Computed values

- defect chalcopyrite HgGa2Te4 [I-4]: MACE-MPA-0 (machine-learned potential) formation energy -0.33 eV/atom
- Bi2 Pb1 Si1 [R3m]: rev-vdW-DF2 formation energy 0.34 eV/atom
- Cl3 I3 Rb2 Te1 [R3m]: DFT-LDA (remark: doubtful: it includes the strain energy of another functional's geometry) formation energy -1.47 eV/atom
- Al2NP [P-4m2]: RPBE formation energy -0.71 eV/atom
- Al1 In5 Pd3 [P3m1]: MACE-MPA-0 (machine-learned potential) formation energy -0.41 eV/atom
- K1 N1 O2 [Imm2]: PBEsol+D3 formation energy -1.20 eV/atom; vs measured: K1 N1 O2 (rhombic): formation enthalpy = -88.39 kcal/mol, or -0.9582 eV/atom (298 K)
- PtNiSi4 [R-3m]: DFT (PBE) formation energy -0.33 eV/atom
- marcasite-type FeSe2: DFT (PBE) (remark: doubtful: it includes the strain energy of another functional's geometry) formation energy -0.32 eV/atom; vs measured: formation enthalpy = -109 kJ/mol (give or take 0.052, at 298 K)
- As2SeTe2 [C2/m]: DFT-LDA (remark: doubtful: it includes the strain energy of another functional's geometry) formation energy 0.01 eV/atom
- Co6 Ge3 Si3 Ti1 [P-6m2]: r2SCAN meta-GGA formation energy -0.34 eV/atom
- Ba1 Ca1 O6 Sn2 [P4/mmm]: DFT (PBEsol) formation energy -2.24 eV/atom
- Ag3 C1 Y1 [Pm-3m]: DFT-LDA formation energy 0.51 eV/atom